Computed values

Li3Ag3Sn2 in Pmm2 was studied in PET-OMAD-S (machine-learned potential), where its bulk modulus equals 59 GPa. Ge₅Sn in #119 (under uniaxial strain of +0.75% in the [001] direction) was studied in GFN1-xTB (tight binding), where its energy relative to the unstrained cell equals 0.258 meV/atom and its uniaxial stress, positive in tension equals 0.451 GPa. Within DFT (PBEsol), Bi in Fm-3m is found to have a volume of 30.1 Å³/atom. When Bi (R-3m) is measured, the volume is 35.38 Å³/atom (diffraction). HfO₈Ti₂Zr in #89 (uniaxial ε_[110] = -4.5%, ε_⊥ = 0) was studied in DFT (PBEsol) (remark: doubtful), where its hole mass (harmonic mean over directions) equals 1.866 m_e. BaLa₂O₆Ti in #155 (pressurized to 8 GPa) was studied in PW91, where its calculated band gap equals 2.22 eV. O₆STe in #148 (pressurized to 1.5 GPa) was studied in DFT (PBEsol) (remark: without LO-TO splitting), where its highest zone-center phonon frequency equals 782 cm-1. Within mBJ, GaIMnTe₂ in #10 is found to have a calculated band gap of 0.33 eV. A free-standing 2D crystal of CrGe₂MoTe₆ (biaxially strained in plane by +2%) was studied in DFT (PBE), where its largest spin moment on one atom equals 3.198 μB, its energy relative to the unstrained cell equals 6.526 meV/atom and its mean in-plane stress, positive in tension equals 1.232 N/m.